## ordered PbSe0.5Te0.5 in P4/mmm, tetragonal
DFT (PBE) results
remark: without LO-TO splitting
highest zone-center phonon frequency: 77 cm-1

## Li2ZrTeO6 in R3, rhombohedral
MACE-MPA-0+D3(BJ) (machine-learned potential) results
volume: 11.0 Å³/atom
experiment: volume 10.69 Å³/atom (diffraction)

## rock-salt TiN in Fm-3m, cubic, ε = +1% along [110], all other strain components zero
GFN1-xTB (tight binding) results
energy relative to the unstrained cell: 1.231 meV/atom
uniaxial stress, positive in tension: 3.636 GPa

## cubic CdS in F-43m, cubic
hybrid DFT (HSE06) results
calculated band gap: 2.16 eV
experiment: band gap 2.42 eV (sphalerite, 298 K)